When Zn3SiO5 (C2, No. 5) is calculated with r2SCAN meta-GGA, the volume is 13.2 Å³/atom.
When wolframite-type NbScO4 (P2/c, No. 13) is calculated with HSE06 hybrid DFT, the theoretical least direct gap is 5.17 eV. When it is measured, the band gap is 4.8 eV (monoclinic wolframite-type, powder, UV-vis diffuse reflectance).
We ran r2SCAN meta-GGA on SrO (P63/mmc) and found that its density is 4.24 g/cm³ and its cohesive energy is 5.21 eV/atom. In the lab, SrO (cubic, Fm-3m) shows a density of 5.1 g/cm³ (298 K). In the lab, SrO (rock salt, Fm-3m) shows a cohesive energy of 5.199 eV per atom.
We ran r2SCAN meta-GGA on scheelite-type ScLiF4 and found that its electronic permittivity is 2.44, its lowest optical vibration at Γ is 157 cm⁻¹, its highest vibration at Γ, with the longitudinal shift is 649 cm⁻¹ and its mean frequency of the polar vibrations is 220 cm⁻¹.
We ran DFT (PBEsol) on PdRuZr2 (Fm-3m, No. 225) and found that its resistivity at 300 K of a square wire 8 nm wide is 39.9 μΩ cm.
When B2O3 (P3_2, No. 145) is calculated with r2SCAN meta-GGA (remark: without LO-TO splitting), the highest zone-center phonon is 1289 cm-1.
We ran DFT (PBEsol) on ZnHf3C2 (P-3m1, No. 164) and found that its resistivity at 300 K is 21.9 μΩ cm.
When Mo2CH (I4_1/amd, No. 141) is calculated with r2SCAN meta-GGA, the volume is 9.6 Å³/atom.